Calculated properties

Within LDA, an isolated sheet of ZnSnSe<sub>2</sub> (R3m) (number of layers: 1) is found to have a calculated minimum direct energy gap of 1.314 eV. The (11-20) surface of YAlO3 (R-3c) (5.3 Å film) was studied in optB88-vdW, where its calculated minimum direct energy gap equals 4.145 eV. a (111)-oriented PtRb<sub>2</sub>I<sub>6</sub> surface (Fm-3m) (12.9 Å thick) was studied in HSE06@PBE, where its calculated minimum direct energy gap equals 1.441 eV. When bulk PtRb2I6 (Fm-3m) is measured, the optical gap is 1.33 eV (powder). Within HSE06, a (0001)-oriented quartz-type GeO<sub>2</sub> surface (9.6 Å thick) is found to have a calculated minimum direct energy gap of 5.159 eV. As measured, bulk GeO2 (hexagonal, quartz type, P3121) has a band gap of 6.6 eV. An isolated sheet of Sb<sub>2</sub>SeTe<sub>2</sub> (Pm) (2L) was studied in LDA, where its calculated minimum direct energy gap equals 0.449 eV. As measured, bulk Sb2SeTe2 (alloy, R-3m) has a band gap of 0.24 eV (300 K, infrared transmission). The (010) surface of Y2O3 (Pbcn) (5.8 Å film) was studied in PBE, where its calculated minimum direct energy gap equals 2.771 eV. Measurements on bulk Y2O3 (cubic, Ia-3) find a band gap of 5.6 eV. An isolated sheet of ordered SnS<sub>1.25</sub>Se<sub>0.75</sub> (Cm) (2L) was studied in PBE+D3(BJ), where its calculated minimum direct energy gap equals 0.917 eV. In experiments on bulk SnS1.25Se0.75 (alloy, P-3m1), the optical gap is 1.71 eV (300 K, piezoreflectance). Within PBEsol, a (110)-oriented ordered Mg<sub>0.5</sub>Zn<sub>0.5</sub>O surface (P4/mmm) (8.5 Å thick) is found to have a calculated minimum direct energy gap of 2.643 eV. When Mg0.5Zn0.5O (alloy, P63mc) is measured, the band gap is 4.5 eV (film). An isolated sheet of SnSb<sub>2</sub>Te<sub>4</sub> (R-3m) (2L) was studied in r2SCAN, where its calculated minimum direct energy gap equals 0.461 eV. a (0001)-oriented alpha-quartz SiO<sub>2</sub> surface (12.7 Å thick) was studied in HSE06@PBE, where its calculated minimum direct energy gap equals 5.751 eV. As measured, bulk SiO2 (P42/mnm) has an optical gap of 8.75 eV (single crystal, 290 K, optical absorption threshold). Within r²SCAN+rVV10, a sheet of In4TeSeS2 (Cm) (2 layers) is found to have a calculated minimum direct energy gap of 1.522 eV. a (11-20)-oriented Ni<sub>2</sub>TiBaSb<sub>2</sub> surface (R3m) (6.4 Å thick) was studied in PBEsol (remark: doubtful: the gap is so narrow that the bands may be crossed or inverted), where its calculated minimum direct energy gap equals 0.090 eV. a (11-20)-oriented CaHCl surface (P6<sub>3</sub>/mmc) (3.8 Å thick) was studied in HSE06@PBE, where its calculated minimum direct energy gap equals 4.612 eV. The (11-20) surface of SnGe2SeTe2 (P3m1) (8.4 Å film) was studied in GLLB-SC, where its calculated minimum direct energy gap equals 1.134 eV. a (010)-oriented InScYN<sub>3</sub> surface (Imm2) (9.5 Å thick) was studied in r²SCAN+D3(BJ)-ATM, where its calculated minimum direct energy gap equals 1.836 eV. Within HSE06@PBE, rock-salt ZnO (Fm-3m) is found to have a calculated minimum direct energy gap of 3.467 eV. Experimentally, ZnO (wurtzite, P63mc) has a band gap of 3.2 eV.